We ran DFT (PBEsol) on HfZr₂SiO₈ [I4̄2m] (pressure: 5 GPa) and found that its static dielectric constant is 20.8. When Sr₃ZnCuO₅ [Imm2] is calculated with HSE06 hybrid DFT, the calculated band gap is 0.00 eV. When Cs₂SrSn₂Se₂S₂ [C2/m] is calculated with r2SCAN meta-GGA, the mean electron effective mass is 0.50 electron masses. When CaRh₂GeP [I4mm] is calculated with HSE06 hybrid DFT, the density of states within about 0.2 eV of the Fermi level is 0.289 states/eV per atom. When VSi2 (P6422) is measured, the volume is 12.82 Å³/atom (diffraction). When vanadium disilicide [Fddd] is calculated with AM05, the volume is 12.4 Å³ per atom. When RuPt [P4/mmm] is calculated with DFT-LDA, the density of states within about 0.2 eV of the Fermi level is 1.316 states/eV per atom and the mean Fermi velocity is 5.125 10⁵ m/s. When PdPt₂TeS₅ [Cm] is calculated with r2SCAN+D3(BJ), the volume is 19.7 Å³ per atom. We ran r2SCAN meta-GGA on Hf₂MoSiC₄ [P3m1] (under uniaxial strain of +1.5% in the [11̄00] direction) (remark: without LO-TO splitting) and found that its highest zone-center phonon frequency is 779 cm⁻¹. We ran HSE06 hybrid DFT on Sr2PbS4 [P21/m] and found that its calculated band gap is 2.13 eV. When Sc₂SrSnO₆ [R3] (fixed Sc₂CaSnO₆ cell) is calculated with r2SCAN meta-GGA (remark: without LO-TO splitting), the highest zone-center phonon frequency is 717 cm⁻¹. When PbB2SnO6 [R-3] (+1% uniaxial strain along [0001]) is calculated with DFT (PBEsol), the energy relative to the unstrained cell is 0.275 meV/atom and the uniaxial stress, positive in tension is 0.732 GPa. We ran PET-OMat-S (machine-learned potential) on LaCo2PtAl2 [Cccm] and found that its bulk modulus is 126 GPa. In experiments on unstrained Pt (Fm-3m), the volume is 15.09 Å³/atom (diffraction). We ran PET-MAD-S 1.6 (machine-learned potential) on platinum [Fm3̄m] (under uniaxial strain of +2% in the [111] direction) and found that its volume is 15.5 Å³ per atom. In experiments on unstrained CrCo2Al (Fm-3m), the saturation moment per atom is 0.388 μB (ground state). When CrCo₂Al [Fm3̄m] (+1% (001) biaxial strain) is calculated with rSCAN, the net magnetic moment is 0.75 μB per atom. We ran vdW-DF2 on Ca₂HfZrAs₄ [P2/m] (fixed Ca₂HfZrP₄ cell) and found that its density of states within about 0.2 eV of the Fermi level is 0.129 states/eV per atom. We ran PBEsol+DMFT on VRuAu₂ [P4/mmm] and found that its largest lasting moment of a d shell in the paramagnet is 1.280 μB, its largest instantaneous moment of a d shell is 2.233 μB and its mass enhancement of the quasiparticles is 2.221.